## Cu [Fm-3m]
RPBE results
cell volume per atom: 12.4 Å³/atom
experimental value: volume = 11.81 Å³/atom (diffraction)

## H-covered 4H-SiC(000-1), reaction SiH3(g) + H* → SiH4(g) (abstraction by a radical) at a surface C atom, 0.98 nm² cell
HSE06-D3(BJ)//r2SCAN+rVV10 with a CCSD(T) cluster correction results
remark: not checked against measurements
reactant adsorption energy (negative if bound): -0.22 eV
reaction energy from separated reactants to separated products: 0.43 eV
net energy change for adsorption plus surface reaction, starting from separated reactants and excluding product desorption: 0.25 eV
volatile by-product desorption energy: 0.18 eV

## monoclinic P21/c Hf₀.₅Zr₀.₅O₂ with 6.25% cation-site Sc doping and 1.56% of O sites vacant for charge compensation, Hf₁₅Zr₁₅Sc₂O₆₃ SQS supercell, one configuration, matched to the polar phase's (001) plane at +3% biaxial strain, own lowest-energy orientation
r2SCAN+rVV10 results
effective CN of Sc: 6.1
mean bond length around Sc: 2.135 Å
effective CN of Hf: 6.6
mean bond length around Hf: 2.129 Å
effective CN of Zr: 6.6
mean bond length around Zr: 2.142 Å

## hydroxylated m-ZrO₂(1̄11) with 4.5 × 10¹⁴ bridging OH/cm², tricarbonyl(trimethylenemethane)ruthenium adsorbed on a full inhibitor layer of butanethiol (bound by BuSH + OH* → C4H9S* + H2O; 3.0 per nm²), lateral cell area: 1.33 nm²
optB88-vdW//r2SCAN+rVV10 results
remark: not checked against measurements; includes a rearrangement of the surface
molecular E_ads, negative for exothermic adsorption: -0.95 eV

## tetragonal P42/nmc phase of HfO₂ with Al (6.25% of cation sites) and Y (6.25% of cation sites), charge-balanced by vacancies on 3.12% of the O sublattice, cell and ions relaxed to zero stress, single Hf₂₈Al₂Y₂O₆₂ SQS cell
HSE06 on r2SCAN+rVV10 geometries results
remark: the same calculation in r2SCAN+rVV10 missed its lab check; the polar phase is strongly distorted; the tetragonal cell is distorted, and is tetragonal only on average
relative energy with respect to the ferroelectric Pca2_1 phase: -44.5 meV per formula unit

## monoclinic gallia, substitutional Mn on the Ga site, charge 0, spin 2, on the Ga site with 6 O at a mean 2.00 Å, about C1 symmetry, nucleus: Ga with 6 O at 1.94 to 2.07 Å, 3.06 Å from the atom with the most spin, mean of 2 alike
HSE06 results
remark: the isotropic part lacks core polarization
Fermi contact term for ⁶⁹Ga: 9.32 MHz
axial hyperfine coupling constant b of ⁶⁹Ga (with A∥ = a + 2b): 0.79 MHz

## gas-phase dissociation HfCp(NMe2)3⁺ → HfCp(NMe2)2 + NMe2⁺
ωB97M-V//ωB97X-D3(BJ) results
remark: not checked against measurements; a ground state's spin is unsure; the ion is taken intact, though it has a lower isomer
reaction energy for dissociation at 0 K: 5.98 eV

## surface-fluorinated wurtzite ZnO(101̄0), θ(F) = 11.9 nm⁻², ligand transfer F* + NbCl5 → Cl* + NbFCl4, which hands Cl to a top Zn atom (originally bonded to 4 F and 1 O), lateral cell area of 1.34 nm²
rev-vdW-DF2//r2SCAN+rVV10 results
remark: not checked against measurements; a ligand has nearly transferred in the adsorbed state; the surface is metastable, as it has a lower form
adsorption energy before reaction (negative if bound): -1.32 eV

## interstitial Co impurity in carbon-doped silicon oxide (SiCOH) with 2 CH3 per 3 Si, charge state q = 0, arithmetic mean over cells
HSE06 on r2SCAN geometries results
remark: not checked against measurements; the glass is a bond-switching model; charge or spin leaves the guest in some cells; an electronic state is unsure; a lower path may be missing; a saddle is unconfirmed
activation barrier for moving 10 Å from the ground-state site: 2.25 eV

## reaction AlH2(N(CH3)2)* → AlH2* + N(CH3)2* on Al-terminated θ-CuAl2(001)
rev-vdW-DF2 results
d(Al–N) at the transition state for the bond being cleaved: 4.04 Å
magnitude of the imaginary frequency at the transition state in the rigid-slab approximation: 36 cm⁻¹
net QTAIM charge on the adsorbate in the transition state: -1.32 e
change in forward activation energy on including zero-point energy: -0.08 eV

## gas-phase reaction SiH3CH2CHCH2 → SiH3CHCHCH2 + H
PBE0-D3(BJ) results
remark: not checked against measurements
enthalpy change for the reaction at 298 K: 339.7 kJ mol⁻¹
reaction entropy at 298 K and 1 bar: 112 J/(mol K)

## the gas-phase dissociation HfH2Cl → HfHCl + H
PBE0-D3(BJ)//ωB97X-D3(BJ) results
remark: not checked against measurements
dissociation energy at 0 K: 3.10 eV

## the gas-phase dissociative ionization e⁻ + Se(OH) → Se + OH⁺ + 2 e⁻
r2SCAN-D4//ωB97X-D3(BJ) results
remark: not checked against measurements
minimum energy thermochemically required for the reaction at 0 K: 15.85 eV

## amorphous Si3N4 with 4.3 NH2 and 4.3 NH per nm², reaction Mo(CO)6 → MoC6O6(NH2)* (in which the surface's Si-N bond parts, with what it took from the surface in brackets) at a full inhibitor layer of butyltrihydroxysilane (bound by Si(nBu)(OH)3 + NH2* → SiC4H11O3* + NH3; 3.4 per nm²), less one molecule per cell,, 1.16 nm² cell, gas at 10 Pa
transition-state theory on rev-vdW-DF2//r2SCAN+rVV10 results
remark: not checked against measurements; its edge-sharing tetrahedra may be unusually reactive; one patch of a glass that a learned potential made; the reference layer relaxed to a lower form; the slab has a lower form; with estimated vibrations
log10 of the rate constant from the adsorbed state in s⁻¹ at 250 °C: -8.3

## Al2O3 on Al0.25Ga0.75N(0001), O atom (bonded to 3 Al at 1.71 to 1.87 Å; 2.9 Å from the defect's centre; 5.1 Å into the amorphous Al2O3 from the interface at the Ga face (0001) of Al0.25Ga0.75N) at an O vacancy (charge +2; 4.8 Å into the amorphous Al2O3 from the interface at the Ga face (0001) of Al0.25Ga0.75N) in a stack
PBEsol ΔSCF on HSE06 geometries results
remark: atoms' shifts narrowly missed their lab check; one small model of the interface; the glass has partly ordered; includes a wider rearrangement of the stack
defect-induced shift in the O 1s binding energy of the same atom: 1.39 eV
O 1s chemical shift due to initial-state effects, relative to the same atom in the defect-free system: 1.15 eV
final-state (screening) contribution to the O 1s binding energy shift relative to the same atom in the defect-free structure: 0.24 eV

## GaP [F-43m], 90° Shockley partial, Burgers vector 1/6⟨112⟩, line along ⟨110⟩, glide plane (111), core structure: glide set, with the single-period reconstruction, dipole array with cores 19 Å apart
r²SCAN results
remark: not checked against measurements
minimum Voronoi atomic volume deviation from the bulk value in the P dislocation core: -6.5 %
maximum Voronoi volumetric strain of an atom at the P core, relative to bulk: 5.8 %

## amorphous InGaZnO₄ cooled from the melt at 3 K/ps, Ga atom (neighbours O at 1.81, 1.83 and 1.92 Å; H at 1.65 Å; nearest metal Zn at 3.06 Å; 1.65 Å from the defect) at an O vacancy holding two H (charge +2; as one H on metal and a hydroxyl; the missing O was bonded to 1 In, 1 Ga and 2 Zn; nearest metals Ga at 1.9 Å, Zn at 2.1 Å, Zn at 2.5 Å, In at 2.6 Å and Ga at 3.5 Å)
r²SCAN results
remark: not checked against measurements; a learned potential made the glass; includes a lasting rearrangement of the glass; without the cell's charged background, about 0.2 eV higher per unit of positive charge; with the core hole its sign may differ
Ga 1s binding energy shift in the initial-state approximation, relative to the Ga mean in the pristine film: 0.13 eV
Ga 1s BE shift (initial state only, same atom, defective minus pristine): 0.25 eV

## an isolated pair of neutral Li and Si atoms, lowest electronic state found, relative to the separate atoms
scalar-relativistic MP2 results
remark: not checked against measurements
pair interaction energy at an interatomic distance of 0.05 Å: 8691.8 eV
pair interaction energy at an interatomic distance of 0.07 Å: 5573.7 eV
pair interaction energy at an interatomic distance of 0.1 Å: 3339.6 eV
pair interaction energy at an interatomic distance of 0.125 Å: 2353.4 eV
pair interaction energy at an interatomic distance of 0.15 Å: 1735.8 eV
pair interaction energy at an interatomic distance of 0.2 Å: 1044.5 eV

## clean Si(100)-p(2×2) with buckled dimers, C atom (in C3H9Si; bonded to 3 H and Si; one of 3 alike) of reacted SiMe3(NHSiMe3) (split into C3H9Si (on Si) and C3H10NSi (on Si)), adsorbed at an areal density of 0.85/nm²
PBEsol ΔSCF on r2SCAN+rVV10 geometries results
remark: its lab check passed, but had no case like this; other products may be lower
C 1s BE (vs. E_vac of the adsorbate-free surface, one-point calibration to experiment): 289.13 eV

## reaction NH₃* + I* → NH₂* + HI* on the N/Ti-terminated TiN(100) surface
harmonic transition-state theory on optB88-vdW//rev-vdW-DF2 results
remark: the same calculation in rev-vdW-DF2 missed its lab check on barriers; a lower minimum lies just before the saddle
common logarithm of the rate constant of the forward reaction in s⁻¹ per site, at 200 °C and unit coverages: -6.2
common logarithm of the rate constant of the forward reaction in s⁻¹ per site, at 300 °C and unit coverages: -2.8
common logarithm of the rate constant of the forward reaction in s⁻¹ per site, at 400 °C and unit coverages: -0.4

## SiCl* + H* → HCl* + Si* on Ru(0001)
rev-vdW-DF2 results
remark: not checked against measurements
ΔE_rxn (species adsorbed separately): 1.64 eV

## one Zr atom on free-standing monolayer h-BN with a single N vacancy
RPBE on r2SCAN+rVV10 geometries results
remark: the same calculation in r2SCAN+rVV10 missed its lab check; a lower state that displaces an atom of the sheet isn't counted
binding energy at the most stable site, relative to the free atom (positive = bound): 3.33 eV
ΔE_min (ref. adatom on pristine sheet): -2.87 eV

## gaseous MoMeCl4, name: tetrachloro(methyl)molybdenum
ωB97M-V//ωB97X-D3(BJ) results
remark: not checked against measurements
ionization energy without geometry relaxation: 9.08 eV
adiabatic ionization energy (AIE) including structural rearrangement of the cation: 7.97 eV
electron affinity at the fixed neutral geometry: 3.38 eV
adiabatic electron affinity EA_ad: 3.88 eV
VDE of the anion: 4.06 eV

## amorphous Al₂O₃ with 7.2 OH per 100 Å² of surface, reaction [C2H5O]* + Mo(CO)6 → [C2H5O]Mo(CO)5* + CO at a full inhibitor layer of ethanol (bound by EtOH + OH* → C2H5O* + H2O; 5.4 per nm²), in-plane cell area 1.11 nm², pressure of the gas 10 Pa
transition-state theory on r2SCAN+rVV10 results
remark: not checked against measurements; one patch of a glass that a learned potential made; the slab has a lower form; with estimated vibrations
log10(r_net / s⁻¹) per site at 150 °C, competing reactions neglected: -15.2
log10(r_net / s⁻¹) per site at 250 °C, competing reactions neglected: -12.3
log10(r_net / s⁻¹) per site at 350 °C, competing reactions neglected: -10.4